Computed values

WMoN2 (space group Pmm2, orthorhombic) was studied in PET-OMAD-S (machine-learned potential), where its volume equals 10.0 Å³ per atom. SrCaF4 (space group P4/mmm, tetragonal) was studied in PBEsol, where its volume equals 14.6 Å³ per atom. CdCl2 (space group R-3m, rhombohedral) (+3% shear strain between [0001] and [1-100]) was studied in PBE+D3(BJ), where its lowest optical phonon at the zone centre (negative if imaginary) equals 124.4 cm⁻¹. SrCaSn2O6 (space group P4/mmm, tetragonal) was studied in SevenNet-0 (machine-learned potential) (remark: without LO-TO splitting), where its top optical phonon equals 746 cm⁻¹. Within PW91, Cd2AsCl (space group P3m1, trigonal) (-2.4% biaxial strain in the (0001) plane) (remark: doubtful) is found to have an energy relative to the unstrained cell of 9.537 meV/atom. Within vdW-DF-cx, Hg6SSe5 (space group P3m1) is found to have an energy of formation of -0.25 eV per atom. Within rSCAN, epsilon-TiH2 (+1.6% biaxial strain in the (001) plane, other dimensions held) is found to have a density of states within about 0.2 eV of the Fermi level of 0.309 states/eV per atom and a mean Fermi velocity of 2.962 10⁵ m/s. Zn2NBr (space group Pnma, orthorhombic) (-2.4% biaxial strain in the (100) plane) was studied in PBE, where its theoretical smallest direct gap equals 2.073 eV. In the lab, unstrained Zn2NBr (Pna21) shows a band gap of 3.28 eV. Within GLLB-SC, K4AgAuSbAs (space group Cm, monoclinic) is found to have a theoretical band gap of 2.47 eV. Na2HCl (space group R-3m, rhombohedral) (-1.6% biaxial strain in the (0001) plane) was studied in PBEsol, where its lattice constant a equals 3.662 Å, its lattice constant c equals 18.48 Å, its density equals 1.914 g/cm³, its mean distance to the nearest neighbour equals 2.566 Å, its shortest distance from H to its first shell of neighbours equals 2.513 Å and its longest distance from H to its first shell of neighbours equals 2.513 Å. Ti2NiCu (space group P21/m, monoclinic) was studied in LDA, where its volume equals 13.0 Å³ per atom. Within MACE-MPA-0 (machine-learned potential), MgSiO3 (space group C2/m, monoclinic) (+2% biaxial strain in the (001) plane, other dimensions held) is found to have an energy relative to the unstrained cell of 7.511 meV/atom and a mean in-plane stress, positive in tension of 5.809 GPa.